Simulation summary

Formula & Space group & Theory & Result & experimental value \\
\hline
Ga$_{4}$Al$_{2}$P$_{3}$Sb$_{3}$ & Pmm2 & GGA-PBE & ΔH$_{f}$ -0.26 eV atom⁻¹ & - \\
A15 V3Sn & Pm-3n & MACE-MPA-0 (machine-learned potential) & V/N 15.3 A^3/atom & volume 15.23 Å³/atom (diffraction) \\